When a neutral vacancy on the Br sublattice (VBr) in a sheet of TiPBr (36-atom cell) is calculated with LDA (remark: doubtful), the WF is 4.30 eV.

We ran r2SCAN+D3(BJ)-ATM on Ag substituting for Zn (AgZn) (site 3 of 3) in MgZn2O3 (space group Pmm2) (6.25% Ag) and found that its total spin magnetic moment of the cell is 1 μB and its largest single-site spin moment (m_max) is 0.280 μB.

When a neutral Ru-on-Al antisite defect (RuAl) in RuAl2 (space group I4/mmm) (27-atom cell, Al-rich) is calculated with PBE, the ΔEf is 3.68 eV.

When a neutral vacancy on the Si sublattice (VSi) (site 1 of 3) in MoSi3C4 (space group P3m1) (32-atom cell) is calculated with GFN1-xTB (tight binding), the DOS within ~0.4 eV of EF is 0.487 states/eV per atom.

We ran HSE06@PBE on an ordered Si0.5Sn0.5(0001) slab (space group P-6m2) (13.9 Å film, hydrogen-capped) and found that its calculated bandgap energy is 0.82 eV.

When a neutral vacancy on the O sublattice (VO) (next to 2 Ga and 1 In) in InGa2AlO6 (space group Cm) (30-atom cell, from the pure elements) is calculated with PBEsol, the ΔEf is 3.01 eV.

We ran PBEsol on the (100) surface of Cu3In2AlO6 (space group C2/m) (5.1 Å film) and found that its VBM depth below vacuum is 5.52 eV.

We ran PBEsol0 on Ga3PAs2 (space group P3m1) and found that its calculated largest energy gap near the Fermi level is 2.051 eV and its calculated HOMO-LUMO gap is 2.051 eV.

When a Li2AlGa2As(11-20) slab (space group P3m1) (4.3 Å film) is calculated with SevenNet-l3i5 (machine-learned potential), the surface energy per unit area is 0.52 J/m^2.

When ordered PbSi0.25Ge1.75 (space group P3m1) is calculated with PBE, the ΔEf is 0.26 eV atom⁻¹.

When a neutral vacancy on the Si sublattice (VSi) in LaNiSi (space group I41md) (30-atom cell, from the pure elements) is calculated with r2SCAN (remark: doubtful: it includes the strain energy of another functional's geometry), the ΔEf is 2.30 eV.

When an ordered Ge0.5Si0.5O2(110) slab (space group C2221) (10.2 Å film) is calculated with PBE+D3(BJ) (remark: doubtful: it includes the strain energy of another functional's geometry), the surface energy per unit area is 1.03 J/m^2.

We ran HSE06@PBE on half-Heusler LiCdP (space group F-43m) and found that its calculated bandgap energy is 1.26 eV. When LiCdP (F-43m) is measured, the band gap is 1.3 eV (half-Heusler).

When B2 cobalt aluminide is calculated with MEAM (force field), the longitudinal acoustic velocity (polycrystalline average) is 7.129 km/s, the polycrystalline shear wave velocity is 4.259 km/s and the ΘD (elastic) is 618.5 K. When it is measured, the Debye temperature is 630 K (calorimetric, adiabatic low-temperature calorimetry).

We ran r2SCAN on CdCuAl4O8 (space group F-43m) (remark: doubtful: the average over energy may be far from the value at the Fermi level itself, and can even change the other way) and found that its DOS within ~0.4 eV of EF is 0.223 states/eV per atom and its spin polarization P close to the Fermi level is -97.02 %.

We ran PBE+D3(BJ) on Br substituting for Se (BrSe) (site 1 of 5) in In6Ga2Se5S3 (space group Pm) (20% Br) (remark: doubtful: the moment doesn't fit the electron count, so bands are partly filled on this k-mesh) and found that its calculated largest energy gap near the Fermi level is 0.424 eV and its calculated HOMO-LUMO gap is 0.000 eV.

We ran PBE on a TaNbCN(010) slab (space group Cm) (9.0 Å film) and found that its surface energy per unit area is 2.72 J/m^2.

When an In2GaAlP4(010) slab (space group Cm) (6.0 Å film) is calculated with MACE-MPA-0 (machine-learned potential), the surface energy per unit area is 0.57 J/m^2.

We ran r2SCAN on ZnAlGaSe4 (space group I-4) and found that its low-frequency dielectric constant is 9.0.

When an Al4As3F3(010) slab (space group Cm) (5.9 Å film) is calculated with HSE06@PBE, the E_vac − E_CBM is 4.12 eV.

When a tetragonal germanium dioxide(101) slab (9.7 Å film) is calculated with HSE06@PBE, the VBM depth below vacuum is 8.67 eV.

When the (001) face of strontium disilicide (SrSi2) (space group P4332) (4.9 Å film) is calculated with r2SCAN, the average nearest-neighbour interatomic distance is 2.609 angstrom, the film thickness t from the outermost nuclear positions is 3.501 angstrom and the minimum nearest-neighbour distance is 2.322 angstrom.

We ran optB88-vdW on a Ca2Ti2MnO8(110) slab (space group C2/m) (15.6 Å film) and found that its calculated bandgap energy is 1.74 eV.

We ran vdW-DF-C09 on a neutral C-on-Ge antisite defect (CGe) in Si2CGe (space group R3m) (under +0.5% of biaxial strain in the (0001) plane (on the ordered crystal's own axes), 28-atom cell, from the pure elements) (remark: doubtful: it includes the strain energy of another functional's geometry) and found that its ΔEf is -0.81 eV.